Task: estimate the DFT-r2SCAN result for BaCuAu in P6₃/mmc, #194.
Answer: ΔEf -0.47 eV per atom

Task: estimate the DFT-r2SCAN result for ZrCo₂Be₂ in C2/m, #12.
Answer: ΔEf -0.16 eV per atom

Task: estimate the DFT-r2SCAN result for TlAlS2 in I4/mcm.
Answer: ΔEf -1.02 eV per atom

Q: What does DFT-r2SCAN give for MoIn15Al16Sb32 in P-42m?
A: The ΔEf is -0.21 eV per atom.

Task: estimate the DFT-r2SCAN result for NaTi₅O₃ in P-3m1, #164.
Answer: ΔEf -1.92 eV per atom

Task: estimate the DFT-r2SCAN result for Hf₂TiCo₂Hg₂ in I4/mmm, #139.
Answer: ΔEf -0.22 eV per atom

Task: estimate the DFT-r2SCAN result for TiCu₆Ga₆ in Immm, #71.
Answer: ΔEf -0.20 eV per atom

Task: estimate the r²SCAN+rVV10 result for AlSb in Pnnm, #58.
Answer: ΔEf -0.15 eV per atom
Experiment gives AlSb (F-43m) a formation enthalpy of -50.4 kJ/mol.

Q: What does DFT-HSE06 give for Lu₃TaO₇ in P1, #1?
A: The ΔEf is -3.49 eV per atom.

Task: estimate the DFT-PBEsol result for VMo in Pm-3m, #221.
Answer: ΔEf -0.12 eV per atom

Task: estimate the DFT-HSE06 result for MgTa2O6 in P-31m.
Answer: ΔEf -2.89 eV per atom

Q: What does DFT-HSE06 give for ZnBeSiO4 in R3?
A: The ΔEf is -2.53 eV per atom.

Q: What does r²SCANh give for ScHf11N16 in P2?
A: The ΔEf is -1.76 eV per atom.

Task: estimate the r²SCAN+rVV10 result for La31YCTe23 in P1.
Answer: ΔEf -1.47 eV per atom

Task: estimate the DFT-PBEsol result for Ta3Re in Fm-3m.
Answer: ΔEf -0.22 eV per atom

Q: What does DFT-r2SCAN give for ScAlHf₂N₂ in P6₃/mmc, #194?
A: The ΔEf is -1.50 eV per atom.

Q: What does DFT-r2SCAN give for NaLiRh₅CuAu₄In₂₀ in Cm, #8?
A: The ΔEf is -0.31 eV per atom.

Task: estimate the DFT-r2SCAN result for LiRe3N6 in P63/mcm.
Answer: ΔEf -0.02 eV per atom

Task: estimate the DFT-r2SCAN result for K15In7Ir8O30 in C2/m.
Answer: ΔEf -1.44 eV per atom

Q: What does HSE06+D3 give for B6P in R-3m?
A: The ΔEf is -0.33 eV per atom.
In the lab, it shows a formation enthalpy of -129.7 kJ/mol (298 K, from white phosphorus; uncertainty up to 25 kcal/mol; assumed Debye temperature used, vapour equilibrium).

Q: What does DFT-r2SCAN give for Ra₂SnO₄ in I4/mmm, #139?
A: The ΔEf is -2.49 eV per atom.

Task: estimate the r²SCAN+U result for Ni₄AlCrTi₉O₂₅ in P2₁, #4.
Answer: ΔEf -2.80 eV per atom

Task: estimate the r²SCANh result for Li₁₁CuZr₄Nb₄Te₈O₄₈ in P1, #1.
Answer: ΔEf -2.11 eV per atom

Q: What does DFT-HSE06 give for Sr₄HfTi₂O₁₀ in P2₁, #4?
A: The ΔEf is -3.27 eV per atom.